First-principles data

Task: estimate the PBE+U result for CuVSSe (Pmm2).
Answer: magnetization M 0.5 μB per atom

Task: estimate the PBE result for CoFe (Amm2) (-1% uniaxial strain along [001]).
Answer: magnetization M 2.2 μB per atom
Measurements on unstrained CoFe (CsCl type (B2), Pm-3m) find a saturation moment per atom of 2.35 μB (atomically ordered).

Q: What does r2SCAN give for Sc2Fe17C3 (R-3m)?
A: The magnetization M is 1.8 μB per atom.

Task: estimate the PBE result for La$_3$Ni$_5$P (Imma).
Answer: magnetization M 0.0 μB per atom

Task: estimate the PBE result for ScCo2 (Fd-3m).
Answer: magnetization M 0.6 μB per atom

Q: What does PBEsol give for TiCo$_2$Al (P4/mmm) (-3% [001] uniaxial strain)?
A: The magnetization M is 0.2 μB per atom.
In the lab, unstrained TiCo2Al (Fm-3m) shows a saturation moment per atom of 0.1875 μB (5 K, SQUID magnetometry).

Task: estimate the PW91 result for Ba$_2$CrMnO$_6$ (P$\bar{3}$m1) ((0001) biaxial strain, ε = +2%).
Answer: magnetization M 0.4 μB per atom

Q: What does PW91 give for Ir3Co (Cmmm) (+0.75% biaxial strain in the (001) plane)?
A: The magnetization M is 0.0 μB per atom.

Task: estimate the r²SCAN+rVV10 result for PbFe$_2$SnO$_6$ (Fm$\bar{3}$m).
Answer: magnetization M 0.8 μB per atom

Task: estimate the r2SCAN result for Bi$_4$CoAl$_7$O$_{18}$ (P2).
Answer: magnetization M 0.0 μB per atom

Q: What does HSE06 give for CoMgCr4O8 (F-43m) (remark: not the ground state)?
A: The magnetization M is 1.1 μB per atom.

Q: What does LDA give for PdPt$_2$Ni (Pmmm) (uniaxial strain ∥ [010]: -3.6%, transverse dimensions constant)?
A: The magnetization M is 0.0 μB per atom.

Task: estimate the PBE result for CdMn2Te3 (P3m1) (-1% uniaxial strain along [0001]).
Answer: magnetization M 0.0 μB per atom

Q: What does r2SCAN give for face-centered cubic nickel?
A: The magnetization M is 0.7 μB per atom.
Measurements on Ni (Fm-3m) find a saturation moment per atom of 0.61 μB (fcc, 0 K).

Task: estimate the PBEsol result for bcc Fe (Im-3m).
Answer: magnetization M 2.1 μB per atom
Experimentally, it has a saturation moment per atom of 2.2 μB (bulk).

Task: estimate the PBEsol result for rock-salt cerium phosphide.
Answer: magnetization M 0.2 μB per atom